Within MACE-MPA-0 (machine-learned potential), CaCuGa2Ge (I4mm) is found to have a bulk modulus of 59 GPa.
Ga7InSe6S2 (P3m1) was studied in LDA, where its hole mass (harmonic mean over directions) equals 0.247 m_e.
SnCu4Co (F-43m) was studied in PBEsol (remark: not the ground state), where its bulk modulus equals 144 GPa.
Na3BiSe4 (I-42m) was studied in MACE-MPA-0 (machine-learned potential), where its lowest optical phonon at the zone centre (negative if imaginary) equals 33.09 cm⁻¹.
Within PBEsol, Gd2S3-type Sc2O3 (remark: without LO-TO splitting) is found to have a highest zone-center phonon frequency of 667 cm-1. Experiment gives Sc2O3 (Ia-3) a highest zone-centre phonon of 669 cm⁻¹ (powder, Raman).
Within optB88-vdW, Mo2W (P-1) (+1.5% (010) biaxial strain) is found to have a density of states within about 0.2 eV of the Fermi level of 0.609 states/eV per atom.
Within PBEsol, GaRh2Mg (Fm-3m) is found to have a volume of 13.8 Å³/atom.
Within PBEsol, In2Al2P3Sb (Pmm2) is found to have a formation energy of -0.27 eV/atom.
Within HISS, Ga2InBP4 (Pm) is found to have a theoretical band gap of 1.58 eV.
Zn6CdS7 (R3m) was studied in GAM (remark: doubtful: it includes the strain energy of another functional's geometry), where its formation energy equals -0.63 eV/atom.
ZnSc2 (I4/mmm) was studied in PBEsol, where its bulk modulus equals 70 GPa.
Ga4InP2As3 (R3m) (2 GPa) was studied in PBEsol+D3(BJ), where its theoretical band gap equals 0.62 eV.
Within r2SCAN, Mo2ZrN3 (P-6m2) (in the unit cell of ZrNb2N3) (remark: doubtful) is found to have a resistivity from phonons at 300 K (in the basal plane) of 52.27 μΩ cm, a resistivity from phonons at 300 K (along c) of 580.9 μΩ cm, an electron-phonon coupling constant λ of 0.903 and an electrons' mean free path at 300 K of 2.243 nm.
Pt2Cd3 (P-3m1) was studied in HSE06, where its elastic constant C33 equals 213.1 GPa, its elastic constant C44 equals 23.98 GPa, its Poisson's ratio (Hill average) equals 0.382, its longitudinal speed of sound in a polycrystal equals 3.447 km/s, its transverse speed of sound in a polycrystal equals 1.504 km/s and its elastic Debye temperature equals 186.3 K.
Within PBEsol, AlNaI4 (I-4) (in the unit cell of CuAlI4) is found to have a static dielectric constant of 5.5.
Within r2SCAN, Cu5Co (P4/mmm) (under uniaxial strain of +0.75% in the [001] direction) is found to have a volume of 11.4 Å³/atom.
AlIn2ScN4 (Cmmm) was studied in PBEsol, where its shear modulus (Hill average) equals 116.9 GPa, its Young's modulus (Hill average) equals 294.1 GPa, its Poisson's ratio (Hill average) equals 0.258, its longitudinal speed of sound in a polycrystal equals 7.360 km/s and its transverse speed of sound in a polycrystal equals 4.203 km/s.
Within r2SCAN, Sn3PbS4 (Cmmm) is found to have a formation energy of -0.46 eV/atom.
TlCsO2 (R-3m) was studied in PBEsol (remark: doubtful), where its static dielectric constant equals 16.9.
Within HSE06, SiSe2 (I-42d) is found to have a theoretical smallest direct gap of 3.540 eV.
KCuH2 (C2/m) was studied in MS1, where its formation energy equals -0.17 eV/atom.
ReK2RbO4 (I-4) ((001)-plane biaxial strain: +1.6%, cell clamped out of plane) was studied in HSE06, where its mean distance to the nearest neighbour equals 2.181 Å, its shortest distance from Re to its first shell of neighbours equals 1.811 Å and its longest distance from Re to its first shell of neighbours equals 1.811 Å.
Within r2SCAN+D4, NaK3O2 (P-4m2) is found to have a theoretical smallest direct gap of 2.195 eV.
SnHf2S3Se3 (P3m1) (+3% (0001) biaxial strain) was studied in B3LYP+SOC, where its theoretical smallest direct gap equals 1.739 eV.
MoTaGe2Si2 (C2/m) was studied in PBEsol, where its density of states within about 0.2 eV of the Fermi level equals 0.280 states/eV per atom, its shear modulus (Hill average) equals 149.8 GPa, its Young's modulus (Hill average) equals 354.7 GPa, its Drude plasma energy (mean over directions) equals 4.045 eV, its resistivity times mean free path, ρλ (mean over directions) equals 17.82 10⁻¹⁶ Ω m² and its Poisson's ratio (Hill average) equals 0.184.
Within WC, SnLa2SrO6 (R-3) (under uniaxial strain of -3% in the [11-20] direction) is found to have an energy relative to the unstrained cell of 6.561 meV/atom and a uniaxial stress, positive in tension of -4.346 GPa.
Within PBEsol, Ir2CaGe2 (Fmmm) is found to have a density of states within about 0.4 eV of the Fermi level of 0.304 states/eV per atom and a highest zone-centre vibration of the computed cell of 283.5 cm⁻¹.
CoAsTe (Pmn21) was studied in HSE06 (remark: doubtful: it includes the strain energy of another functional's geometry), where its formation energy equals -0.25 eV/atom.
open-framework Si (Si24) (under uniaxial strain of +0.8% in the [010] direction) was studied in LDA, where its theoretical smallest direct gap equals 0.490 eV. As measured, unstrained Si (Cmcm) has a smallest direct gap of 1.51 eV (single crystal, optical absorption).
Within PBEsol, BaSrBiInS5 (Cmc21) is found to have a hole mass (harmonic mean over directions) of 0.772 m_e, a shear modulus (Hill average) of 22.83 GPa, a Young's modulus (Hill average) of 58.71 GPa, a highest zone-centre vibration of the computed cell of 343.1 cm⁻¹, an energy of mixing from Ba2BiInS5 and Sr2BiInS5 in the Cmc21 structure of 1.099 meV/atom and a Poisson's ratio (Hill average) of 0.286.
Within PET-OMat-S (machine-learned potential), GaIn2N2As (P3m1) (remark: without LO-TO splitting) is found to have a highest zone-center phonon frequency of 579 cm-1.
Within SevenNet-0 (machine-learned potential), Ni4RhTa (F-43m) (-1.5% (001) biaxial strain) is found to have an energy relative to the unstrained cell of 4.122 meV/atom and a mean in-plane stress, positive in tension of -3.691 GPa.